{"formula": "Ta9AsTe17", "sg": "Cm", "xc": "rMS-RPBEl", "mean density of states in a window of roughly ±0.4 eV centred on E_F [states/eV per atom]": 0.388}
{"formula": "YScO4", "sg": "Cm", "case": "Ca_Y, site fraction 1/4", "xc": "DFT-PBEsol", "net spin magnetic moment per cell [μ_B]": 1, "largest single-site spin moment (m_max) [μ_B]": 0.105}
{"formula": "BaMgBiH (11-20) surface", "sg": "P3m1", "case": "12.0 Å thick film", "xc": "DFT-PBEsol", "electron affinity χ [eV]": 3.11}
{"formula": "GaF3", "sg": "R-3c", "xc": "hybrid DFT (HSE06)", "average volume per atom [Å³/atom]": 12.2, "measured": "volume 11.77 Å³/atom (293 K, diffraction)"}
{"formula": "Ba2WO5", "sg": "Pnma", "case": "Ag_W, site fraction 1/4", "xc": "hybrid DFT (HSE06)", "remark": "doubtful: it includes the strain energy of another functional's geometry", "substitution energy [eV]": 14.08}
{"formula": "Ga2Al2NP3 (0 1 0) surface", "sg": "Cm", "case": "7.3 Å thick film", "xc": "hybrid DFT (HSE06)", "calculated bandgap energy [eV]": 2.34}
{"formula": "Ti2Cu3Al", "sg": "P63/mmc", "case": "(10-10) surface, 8.5 Å film", "xc": "hybrid DFT (HSE06)", "mean density of states in a window of roughly ±0.2 eV centred on E_F [states/eV per atom]": 0.435, "spin polarization around the Fermi energy [%]": 14.59, "largest single-site spin moment (m_max) [μ_B]": 1.431}
{"formula": "Fe5PtPd4 (1 1 0) surface", "sg": "P4/mmm", "case": "7.6 Å thick film", "xc": "hybrid DFT (HSE06)", "remark": "doubtful: the k-mesh, or the interpolation on it, may be too coarse", "vacuum work function [eV]": 4.41}